Simulation summary

## dimorphite (As4S3) (Pnma)
HSE06+D3 results
atomic volume: 24.3 Å³ per atom
expt.: volume = 26.28 Å³/atom (diffraction)

## hexagonal WC (P-6m2)
vdW-DF-cx results
atomic volume: 10.4 Å³ per atom
expt.: volume = 10.32 Å³/atom (diffraction)

## CsGeI₃ (R3m)
rVV10 results
atomic volume: 43.3 Å³ per atom
expt.: volume = 42.79 Å³/atom (293 K, diffraction)

## Nd₁₀OSe₁₄ (I4₁/acd)
LAK results
atomic volume: 26.9 Å³ per atom
expt.: volume = 25.10 Å³/atom (293 K, diffraction)